First-principles data

Hf$_{4}$Zr$_{3}$N$_{7}$ (hafnium zirconium nitride) (space group R$\bar{3}$m) (uniaxially strained by +1% along [0001]) was studied in r²SCAN, where its calculated band gap equals 0.0 eV.
Within r2SCAN+rVV10, Zr$_{2}$HfC$_{3}$ (zirconium hafnium carbide) (space group P$\bar{3}$m1) is found to have a calculated band gap of 0.0 eV.
Ta$_{2}$Nb$_{2}$VN$_{5}$ (tantalum niobium vanadium nitride) (space group C2/m) was studied in PBEsol, where its calculated band gap equals 0.0 eV.
L12 Pt$_{3}$Sn (external pressure of 8 GPa) was studied in LDA, where its calculated band gap equals 0.0 eV.
An isolated sheet of InScSe$_{2}$Te was studied in HSE06, where its calculated band gap equals 0.9 eV.
Within rev-vdW-DF2, the Nb-W-Mo compound NbW$_{2}$Mo$_{3}$ (space group C2/m) ((010)-plane biaxial strain: +1.6%) is found to have a calculated band gap of 0.0 eV.
S$_{3}$TaTeW (space group P3m1) was studied in r2SCAN+rVV10, where its calculated band gap equals 0.0 eV.
ScInN2 (space group P3m1) was studied in GW (G₀W₀@PBE), where its calculated band gap equals 2.2 eV.
ordered W$_{0.5}$Mo$_{0.5}$S$_{1.5}$Se$_{0.5}$ (space group P3m1) ((0001)-plane biaxial strain: +1.5%) was studied in PBE+D3(BJ), where its calculated band gap equals 0.7 eV.
GaAl2P3 (space group Cc) (+1.2% biaxial strain in the (010) plane) was studied in HSE06@PBE, where its calculated band gap equals 2.3 eV.
CrCoBr4 (space group Cmmm) (at 2 GPa) was studied in r²SCAN, where its calculated band gap equals 0.0 eV.
Within PBE, rhombohedral TiBiSc2O6 (space group R32) (at 6 GPa) is found to have a calculated band gap of 0.0 eV.
ordered Ga$_{0.2}$Sc$_{0.8}$N (space group I4/m) was studied in HSE06, where its calculated band gap equals 1.6 eV.
Within PBE+D3(BJ), Pt$_{3}$Se$_{5}$Te$_{3}$Zr (space group P3m1) is found to have a calculated band gap of 0.0 eV.
Cd5HgZn2Se8 (space group P3m1) was studied in HSE06@PBE, where its calculated band gap equals 0.9 eV.
Within HSE06@PBE, AsGa$_{3}$P$_{2}$ (space group P3m1) is found to have a calculated band gap of 2.0 eV.
Within r2SCAN+rVV10, S$_{5}$Se$_{3}$SnTaW$_{2}$ (space group P3m1) ((0001)-plane biaxial strain: +2.4%) is found to have a calculated band gap of 0.0 eV.
CaLi$_{2}$O$_{4}$Si (space group I$\bar{4}$2m) was studied in r²SCAN, where its calculated band gap equals 6.2 eV.
Within PBE0@PBE, ordered Cd$_{0.5}$Zn$_{0.5}$SnO$_{2}$ (space group P4mm) is found to have a calculated band gap of 2.2 eV.
ordered Hg$_{0.5}$Zn$_{0.5}$Se$_{0.5}$Te$_{0.5}$ (space group P3m1) was studied in PBE0, where its calculated band gap equals 1.0 eV.
Zr$_{2}$Ti$_{2}$VN$_{5}$ (zirconium titanium vanadium nitride) (space group R$\bar{3}$m) was studied in PBE, where its calculated band gap equals 0.0 eV.
ordered In$_{0.25}$Ga$_{0.75}$P$_{0.75}$As$_{0.25}$ (space group Cm) ((001) in-plane biaxial strain of -3%, no out-of-plane cell relaxation) was studied in LDA, where its calculated band gap equals 0.9 eV.
NbWMoC$_{3}$ (niobium tungsten molybdenum carbide) (space group P$\bar{6}$m2) (P$\bar{6}$m2 ordering, 14% unlike pairs) was studied in PBEsol, where its calculated band gap equals 0.0 eV.
wurtzite BrLi was studied in PBE0, where its calculated band gap equals 6.9 eV. In experiments on BrLi (NaCl structure, Fm-3m), the band gap is 7.95 eV.
Within PBEsol, ordered Ge$_{2.5}$Si$_{0.5}$N$_{4}$ (space group Pm) (uniaxially strained by -0.5% along [010]) is found to have a calculated band gap of 2.5 eV.
PtNiSi (platinum nickel silicide) (space group F$\bar{4}$3m) (external pressure of 10 GPa) was studied in PBE, where its calculated band gap equals 0.0 eV. In the lab, PtNiSi (P-62m) at ambient pressure shows a band gap of 0 eV (metallic, no gap).
InTaC$_{2}$ (indium tantalum carbide) (space group P6$_{3}$mc) was studied in HSE06, where its calculated band gap equals 1.4 eV.
ordered ZnS$_{0.25}$Se$_{0.25}$Te$_{0.5}$ (space group P3m1) was studied in HSE06, where its calculated band gap equals 1.5 eV.
cubic perovskite BaO$_{3}$Zr ((110) in-plane biaxial strain of +2.4%, no out-of-plane cell relaxation) was studied in WC, where its calculated band gap equals 2.9 eV. Experiment gives unstrained BaO3Zr (perovskite, Pm-3m) a band gap of 5.0 eV (powder, optical spectroscopy).
ZrSn$_{3}$O$_{8}$ (zirconium tin oxide) (space group P3m1) was studied in HSE06@PBE, where its calculated band gap equals 3.9 eV.
Within rev-vdW-DF2, Sn2SH2 (space group C2/m) is found to have a calculated band gap of 0.4 eV.
Hf$_{2}$ZrTaSe$_{8}$ (hafnium zirconium tantalum selenide) (space group P2/m) (under uniaxial strain of +1% in the [010] direction, other dimensions fixed) was studied in r²SCAN, where its calculated band gap equals 0.0 eV.